Simulation summary

PBEsol gives Al2CS (No. 160) (ε_biax = -3.6% in the (0001) plane) a ΔE vs. the undeformed cell of 37.35 meV per atom and an average in-plane stress (tensile positive) of -11.48 GPa. r2SCAN gives NbCrN2 (No. 166) an electronic density of states near the Fermi level (within about 0.2 eV) of 0.451 states/eV per atom, an average Fermi velocity of 4.755 10⁵ m/s, a near-EF spin polarization of 25.63 % and a max. atomic spin moment ms of 2.423 μ_B. MACE-MPA-0 (machine-learned potential) predicts that TiBaS3 (No. 99) has a formation enthalpy of -1.6 eV/atom. rSCAN predicts that HfGe (No. 63) has an electronic density of states near the Fermi level (within about 0.4 eV) of 0.300 states/eV per atom. PBE gives Na3Cl2Br (No. 71) a ρ_calc of 2.488 g/cm^3, a mean nearest-neighbour distance of 2.851 Å, a cell parameter a of 4.097 Å, a cell parameter along the b axis of 5.817 Å, a c-axis length of 12.31 Å and a mean Na-site bond distance (CN = 6) of 2.903 Å. PBE+U gives Fe4LaSrO7 (No. 5) a magnetization M of 0.0 μ_B/atom. Stillinger-Weber (force field) gives hexagonal GaN ((0001)-plane biaxial strain: +2%, cell clamped out of plane) (remark: without LO-TO splitting) a highest phonon wavenumber at q = 0 (without LO–TO splitting) of 837 cm⁻¹. Experiment gives unstrained GaN (P63mc) a highest zone-centre phonon of 692 cm⁻¹ (300 K, inelastic x-ray scattering). SevenNet-l3i5 (machine-learned potential) gives TiLa2PbO6 (No. 148) an atomic volume of 15 Å³ per atom.